triclinic Mg2Zn3S3O2 in P1, no. 1 / r2SCAN+D3(BJ)-ATM / effective mass of electrons: 0.24 m_0
monoclinic ordered Cd0.4Zn0.6S in Cm, no. 8, (010) facet, thickness t = 7.8 Å / HISS / computed smallest direct gap: 3.609 eV
monoclinic Hf4NbC5 in C2/m, no. 12, neutral C-site vacancy (V_{C}) (site 1 of 3), 30 atoms per supercell / r2SCAN+SOC / DOS within ~0.4 eV of EF: 0.214 states/eV per atom
Sc3Co7Ga2 in C2/m, Ni substituting for Co (6-fold site), 1 in 21 / DFT (PBEsol) / a: 8.493 Å / lattice parameter b: 4.903 Å / c-axis length: 8.107 Å / mean distance between the dopant and its 6 nearest neighbours: 2.360 Å / per-atom volume change ΔV/V0: 0.093 %
tetragonal Pd2Cu9Au3 in I4/mmm, no. 139 / SevenNet-l3i5 (machine-learned potential) / cell volume per atom: 15.0 A^3/atom
trigonal BaSrMgH6 in P3m1, no. 156 / PET-OMAD-S+D3(BJ) (machine-learned potential) / bulk modulus K: 46 GPa
SmSF in P4/nmm, (100) surface, 3.9 Å film / SevenNet-0 (machine-learned potential) / surface energy γ: 0.53 J/m²
trigonal Cu2Al3 in P-3m1, no. 164, Ge-for-Cu substitution (Ge_{Cu}), 1-in-12 replacement / r2SCAN meta-GGA / a: 4.098 Å / c-axis length: 5.150 Å / mean distance between the dopant and its 11 nearest neighbours: 2.838 Å / per-atom volume change ΔV/V0: 2.955 %
rhombohedral Zr5C4 in R-3m, no. 166, (10-11) facet, thickness t = 11.5 Å / r2SCAN meta-GGA / average distance from each atom to its closest neighbor: 2.215 Å / slab thickness d between the centres of the outermost atoms: 10.45 Å / minimum interatomic distance: 2.104 Å
trigonal In2AlNAs2 in P3m1, no. 156, (11-20) facet, thickness t = 5.9 Å / r2SCAN+D3(BJ)-ATM / computed band gap: 0.67 eV
TlSnGaF6 in P3, Pb substituting for Sn, 1 in 6 / DD-PBE0 / computed widest band gap in the vicinity of the Fermi level: 7.022 eV / computed ε(lowest unoccupied) − ε(highest occupied): 7.022 eV
LaSc2Al3, film with its surfaces parallel to the (110) planes, thickness ≈ 12 Å, indices referred to the ordered cell, In substituted for the outermost Al / SCAN+rVV10 / work function: 3.68 eV
Al3N2P in Cm, neutral N vacancy (site 1 of 4), 36-atom cell, from the pure elements / r2SCAN meta-GGA / E_form: 4.52 eV
monoclinic AgAuN2O6 in P2, no. 3 / HSE06 hybrid DFT / computed band gap: 3.08 eV
tetragonal ScZr12Al3 in P4/mmm, no. 123, neutral Zr-site vacancy (V_{Zr}) (site 4 of 5), 32 atoms per supercell / r2SCAN meta-GGA / average outward movement of the atoms coordinating the defect site: -0.021 Å / maximum host-atom displacement: 0.235 Å
orthorhombic Ta5AlSi2 in Fmmm, no. 69, Pb-for-Al substitution (Pb_{Al}), 1-in-4 replacement / r2SCAN meta-GGA / substitution energy E_sub: 2.14 eV
rutile SnO2 / SevenNet-0+D3(BJ) (machine-learned potential) / cell volume per atom: 12.4 A^3/atom; vs expt.: volume = 11.91 Å³/atom (diffraction)
cubic BaCaY4O8 in F-43m, no. 216 / AK13 / relative permittivity εr (electronic contribution, averaged over directions): 3.373 / orientationally averaged refractive index in the long-wavelength limit: 1.837 / refractive index difference ne − no: 0.000
rhombohedral CsAcSSe in R3m, no. 160, (11-20) facet, thickness t = 8.9 Å / HSE06 hybrid DFT / average distance from each atom to its closest neighbor: 3.034 Å / slab thickness d between the centres of the outermost atoms: 7.415 Å / minimum interatomic distance: 2.801 Å
tetragonal Na2LiPSe4 in I-4, no. 82, (100) facet, thickness t = 14.2 Å / DFT (PBEsol) / E_vac − E_VBM: 5.44 eV
rhombohedral La8GeSe4S3 in R-3m, no. 166, neutral La-site vacancy (V_{La}) (next to 3 S and 3 Se), 32 atoms per supercell / DFT (PBEsol) / DOS within ~0.4 eV of EF: 0.472 states/eV per atom
rhombohedral RbBrF2 in R-3m, no. 166, Cs-for-Rb substitution (Cs_{Rb}), 25% Cs doping / rSCAN / computed widest band gap in the vicinity of the Fermi level: 3.429 eV / computed ε(lowest unoccupied) − ε(highest occupied): 3.429 eV
tetragonal In3S4 in I4_1/amd, no. 141, Au-for-In substitution (Au_{In}) (4-fold site), 1-in-12 replacement / rev-vdW-DF2 (remark: doubtful: it includes the strain energy of another functional's geometry) / substitution energy E_sub: 0.09 eV
orthorhombic Nb6TaMo4Ti in Immm, no. 71 / r2SCAN meta-GGA / cell volume per atom: 17.0 A^3/atom